PBE run on Ti4Mo4C5 [Cm] finished: unit-cell parameter a = 10.41 Å, unit-cell parameter b = 6.093 Å, unit-cell edge length c = 6.050 Å, calculated density = 6.704 g/cc, mean nearest-neighbour (NN) spacing = 2.095 Å, cell angle beta (conventional cell) = 124.9 deg
PBEsol run on Fe4Co3Ni [Cmmm, #65], (001)-plane biaxial strain: -1% (remark: doubtful) finished: unit-cell parameter a = 5.741 Å, unit-cell parameter b = 7.740 Å, unit-cell edge length c = 3.942 Å, longest Fe bond length in the first coordination shell = 2.933 Å
PBE+D3(BJ) run on MoSSe [P63mc], +0.8% uniaxial strain along [1-100] finished: unit-cell parameter a = 3.230 Å, unit-cell edge length c = 12.36 Å, calculated density = 6.190 g/cc, mean nearest-neighbour (NN) spacing = 2.444 Å, minimum distance from Mo to its nearest neighbors = 2.403 Å, longest Mo bond length in the first coordination shell = 2.531 Å
PBE+U run on SrInNiO4 [Pnma] finished: unit-cell parameter a = 6.473 Å, unit-cell parameter b = 5.780 Å, unit-cell edge length c = 12.25 Å
PBE+U run on NaCr7O12 [Im-3, #204] finished: unit-cell parameter a = 7.439 Å
PBEsol run on Ni6GaAl [P4/mmm, #123], at 1.5 gigapascals finished: unit-cell parameter a = 3.515 Å, unit-cell edge length c = 7.034 Å, calculated density = 8.577 g/cc, mean nearest-neighbour (NN) spacing = 2.484 Å, minimum distance from Ni to its nearest neighbors = 2.484 Å, longest Ni bond length in the first coordination shell = 2.489 Å
PBE run on Os2CdZn4Ga [R-3m, #166] finished: unit-cell parameter a = 4.392 Å, unit-cell edge length c = 21.62 Å, calculated density = 11.37 g/cc, mean nearest-neighbour (NN) spacing = 2.653 Å, minimum distance from Os to its nearest neighbors = 2.625 Å, longest Os bond length in the first coordination shell = 3.150 Å
PBEsol run on SnSiO4 [P21, #4], (010)-plane biaxial strain: -0.5% finished: unit-cell parameter a = 5.303 Å, unit-cell parameter b = 4.243 Å, unit-cell edge length c = 7.768 Å, calculated density = 4.005 g/cc, mean nearest-neighbour (NN) spacing = 1.744 Å, minimum distance from Si to its nearest neighbors = 1.624 Å
PBE run on ScSn2BiO6 [Imm2, #44], (001)-plane biaxial strain: -1.5% finished: unit-cell parameter a = 5.893 Å, unit-cell parameter b = 8.146 Å, unit-cell edge length c = 6.370 Å, calculated density = 6.379 g/cc, mean nearest-neighbour (NN) spacing = 2.079 Å, minimum distance from O to its nearest neighbors = 1.963 Å
PBE+U run on Lu3MnO6 [Cmc21, #36] finished: unit-cell parameter a = 8.793 Å, unit-cell parameter b = 10.66 Å, unit-cell edge length c = 5.331 Å
LDA run on argutite (GeO2) finished: unit-cell parameter a = 4.372 Å, unit-cell edge length c = 2.863 Å, calculated density = 6.351 g/cc, mean nearest-neighbour (NN) spacing = 1.868 Å, minimum distance from Ge to its nearest neighbors = 1.868 Å, longest Ge bond length in the first coordination shell = 1.891 Å; vs experiment: a = 4.396 Å (298 K, X-ray powder diffraction), density = 6.3 g/cm³ (tetragonal)
PBEsol run on RbAlO2 [Fd-3m, #227] finished: unit-cell parameter a = 8.044 Å, calculated density = 3.687 g/cc, mean nearest-neighbour (NN) spacing = 2.140 Å, minimum distance from Rb to its nearest neighbors = 3.335 Å, longest Rb bond length in the first coordination shell = 3.483 Å; vs experiment: a = 7.91 Å (diffraction)
PBEsol run on Fe2Rh3In [P-3m1, #164], (11-20)-plane biaxial strain: +1% finished: unit-cell parameter a = 4.309 Å, unit-cell edge length c = 5.375 Å, calculated density = 10.38 g/cc, mean nearest-neighbour (NN) spacing = 2.583 Å, minimum distance from Rh to its nearest neighbors = 2.553 Å, longest Rh bond length in the first coordination shell = 3.251 Å
PBEsol run on Rb2CuSbCl6 [P-3m1, #164], at 6 gigapascals finished: unit-cell parameter a = 6.760 Å, unit-cell edge length c = 5.679 Å, calculated density = 4.204 g/cc, mean nearest-neighbour (NN) spacing = 2.659 Å, minimum distance from Sb to its nearest neighbors = 2.587 Å, longest Sb bond length in the first coordination shell = 2.587 Å
PBEsol run on GaAl2BN4 [Pm, #6] finished: unit-cell parameter a = 4.858 Å, unit-cell parameter b = 2.998 Å, unit-cell edge length c = 5.212 Å, calculated density = 4.167 g/cc, mean nearest-neighbour (NN) spacing = 1.737 Å, cell angle beta (conventional cell) = 90.19 deg
PBEsol run on Mg5ZnO6 [C2/m, #12] finished: unit-cell parameter a = 13.01 Å, unit-cell parameter b = 2.989 Å, unit-cell edge length c = 5.970 Å, calculated density = 4.158 g/cc, mean nearest-neighbour (NN) spacing = 2.103 Å, cell angle beta (conventional cell) = 103.3 deg
PBEsol run on WMo3N4 [P2/m, #10] finished: unit-cell parameter a = 4.905 Å, unit-cell parameter b = 2.835 Å, unit-cell edge length c = 5.663 Å, calculated density = 11.13 g/cc, mean nearest-neighbour (NN) spacing = 2.159 Å, cell angle beta (conventional cell) = 90.02 deg
PBEsol run on NbZrSi2O8 [I-4m2, #119], (110)-plane biaxial strain: +1.5% finished: unit-cell parameter a = 6.579 Å, unit-cell edge length c = 6.013 Å, calculated density = 4.702 g/cc, mean nearest-neighbour (NN) spacing = 1.719 Å, minimum distance from Zr to its nearest neighbors = 2.134 Å, longest Zr bond length in the first coordination shell = 2.262 Å
r2SCAN run on AcN [P63mc, #186], (0001)-plane biaxial strain: -0.75% finished: unit-cell parameter a = 4.254 Å, unit-cell edge length c = 6.355 Å, calculated density = 8.037 g/cc, mean nearest-neighbour (NN) spacing = 2.534 Å, minimum distance from N to its nearest neighbors = 2.534 Å, longest N bond length in the first coordination shell = 2.553 Å
PBE run on TaNiAs [Pnma, #62] finished: unit-cell parameter a = 6.331 Å, unit-cell parameter b = 3.696 Å, unit-cell edge length c = 7.347 Å
r2SCAN run on MgI2, sheet finished: unit-cell parameter a = 4.181 Å, mean nearest-neighbour (NN) spacing = 2.932 Å, out-of-plane distance between the outermost atoms = 3.328 Å
PBE run on Nd2Os5Co12 [R-3m, #166] finished: unit-cell parameter a = 8.564 Å, unit-cell edge length c = 12.66 Å
PBE run on MgZn3Cd2O6 [Cm, #8], (100)-plane biaxial strain: -1% finished: unit-cell parameter a = 12.62 Å, unit-cell parameter b = 3.362 Å, unit-cell edge length c = 7.950 Å, calculated density = 5.490 g/cc, mean nearest-neighbour (NN) spacing = 2.029 Å, minimum distance from Cd to its nearest neighbors = 2.196 Å
PBEsol run on 24R-SiC [R3m], +0.5% biaxial strain in the (0001) plane finished: unit-cell parameter a = 3.096 Å, unit-cell edge length c = 60.38 Å, calculated density = 3.187 g/cc, mean nearest-neighbour (NN) spacing = 1.891 Å, minimum distance from Si to its nearest neighbors = 1.890 Å, longest Si bond length in the first coordination shell = 1.895 Å; vs experiment: unstrained SiC (21R (ccchcch stacking), R3m): a = 3.073, c = 52.78 Å (hexagonal axes); unstrained SiC (phase not stated): density = 3200 kg/m³ (filament)
PBEsol run on In2GaAlSb4 [Pm, #6], (100)-plane biaxial strain: +1.6% finished: unit-cell parameter a = 6.206 Å, unit-cell parameter b = 4.548 Å, unit-cell edge length c = 9.107 Å, calculated density = 5.255 g/cc, mean nearest-neighbour (NN) spacing = 2.707 Å, minimum distance from Sb to its nearest neighbors = 2.661 Å
PBE run on K3Mo2Cl9 [P63/mmc, #194] finished: unit-cell parameter a = 7.173 Å, unit-cell edge length c = 17.63 Å, calculated density = 2.656 g/cc, mean nearest-neighbour (NN) spacing = 2.634 Å, minimum distance from K to its nearest neighbors = 3.326 Å, longest K bond length in the first coordination shell = 4.059 Å
r2SCAN run on TaNb2N3 [P21/m, #11], under uniaxial strain of -2% in the [001] direction finished: unit-cell parameter a = 5.588 Å, unit-cell parameter b = 3.073 Å, unit-cell edge length c = 7.504 Å, calculated density = 10.54 g/cc, mean nearest-neighbour (NN) spacing = 2.190 Å, minimum distance from N to its nearest neighbors = 2.160 Å
r2SCAN run on AgInAsCl [P3m1, #156], (0001)-plane biaxial strain: +2% finished: unit-cell parameter a = 4.372 Å, unit-cell edge length c = 6.942 Å, calculated density = 4.813 g/cc, mean nearest-neighbour (NN) spacing = 2.567 Å, minimum distance from Ag to its nearest neighbors = 2.518 Å, longest Ag bond length in the first coordination shell = 2.761 Å
PBE+U run on Sr5Co2Cr3O14 [P1, #1] finished: unit-cell parameter a = 5.649 Å, unit-cell parameter b = 5.652 Å, unit-cell edge length c = 11.61 Å
PBE run on TiFe3O6 [R3, #146], (0001)-plane biaxial strain: +1% finished: unit-cell parameter a = 5.113 Å, unit-cell edge length c = 13.89 Å, calculated density = 4.933 g/cc, mean nearest-neighbour (NN) spacing = 1.943 Å, minimum distance from Fe to its nearest neighbors = 1.951 Å, longest Fe bond length in the first coordination shell = 2.190 Å
r2SCAN run on K3CuO2 [Pn-3m], at 4 GPa finished: unit-cell parameter a = 5.933 Å, calculated density = 3.385 g/cc, mean nearest-neighbour (NN) spacing = 2.569 Å, average distance from the Cu site to its 4 nearest neighbors = 2.569 Å
PBEsol run on HfMoSi [Pnma, #62], (001)-plane biaxial strain: +1.5% finished: unit-cell parameter a = 7.005 Å, unit-cell parameter b = 3.507 Å, unit-cell edge length c = 8.059 Å, calculated density = 10.15 g/cc, mean nearest-neighbour (NN) spacing = 2.584 Å, minimum distance from Si to its nearest neighbors = 2.506 Å